According to rev-vdW-DF2, PtP2SnSe6 [C2] has a cell volume per atom of 26 Å³ per atom.
According to SevenNet-0 (machine-learned potential), BaPbS2 [R-3m] has a cell volume per atom of 30 Å³ per atom.
According to rigid-ion Morse (force field), ZrO2 [Pnma] has a cell volume per atom of 22 Å³ per atom. As measured, ZrO2 (P21/c) has a volume of 11.73 Å³/atom (298 K, diffraction).
At the MACE-MPA-0+D3(BJ) (machine-learned potential) level, MgSn3O4 [No. 25] shows a cell volume per atom of 18 Å³ per atom.
According to r²SCAN, NbP [I41md] has a cell volume per atom of 16 Å³ per atom.
At the MACE-MPA-0 (machine-learned potential) level, IrNiCuAl3 [No. 99] shows a cell volume per atom of 13 Å³ per atom.
According to MACE-MPA-0 (machine-learned potential), GeSi2N4 [Pm] has a cell volume per atom of 11 Å³ per atom.
At the GGA-PBEsol level, Mn2CoCuAl4 [Pmmm] shows a cell volume per atom of 12 Å³ per atom.
According to r2SCAN+D3(BJ), TiMoN [No. 109] has a cell volume per atom of 12 Å³ per atom.
According to LDA, SnPb2S3 [No. 71] has a cell volume per atom of 24 Å³ per atom.
At the PET-OMAD-S+D3(BJ) (machine-learned potential) level, 1T-SnSe2 [P-3m1] shows a cell volume per atom of 23 Å³ per atom. As measured, it has a volume of 25.73 Å³/atom (diffraction).
According to GGA-PBE, Li6MnCl8 [No. 225] has a cell volume per atom of 19 Å³ per atom.
At the GGA-PBEsol level, NiPd [R-3m] shows a cell volume per atom of 13 Å³ per atom.
At the GGA-PBEsol level, θ-Al2O3 [No. 12] shows a cell volume per atom of 9 Å³ per atom. Measurements on Al2O3 (C2/m) find a volume of 9.37 Å³/atom (diffraction).
At the GGA-PBEsol level, ordered CdS0.5Se0.5 [No. 156] shows a cell volume per atom of 26 Å³ per atom.
At the GFN1-xTB (tight binding) level, ordered Ge0.25Si0.75 [No. 8] shows a cell volume per atom of 23 Å³ per atom.
At the GGA-PBE level, Mo [No. 229] shows a cell volume per atom of 16 Å³ per atom. As measured, it has a volume of 15.58 Å³/atom (diffraction).
According to GGA-PBEsol, AlV [No. 187] has a cell volume per atom of 14 Å³ per atom.
According to MACE-MPA-0 (machine-learned potential), OsO2 [P42/mnm] has a cell volume per atom of 11 Å³ per atom. Experimentally, it has a volume of 10.75 Å³/atom (diffraction).
According to PET-OMAD-S (machine-learned potential), MgTaN2 [No. 123] has a cell volume per atom of 10 Å³ per atom.
At the PET-OMat-S (machine-learned potential) level, OsFe2NiB4 [Pm] shows a cell volume per atom of 9 Å³ per atom.
At the TPSS level, alpha-W shows a cell volume per atom of 16 Å³ per atom. When W (Im-3m) is measured, the volume is 15.85 Å³/atom (diffraction).
At the GGA-PBEsol level, In3GaAlSb5 [R3m] shows a cell volume per atom of 32 Å³ per atom.
At the MACE-MPA-0 (machine-learned potential) level, orthorhombic SrCuO2 shows a cell volume per atom of 15 Å³ per atom.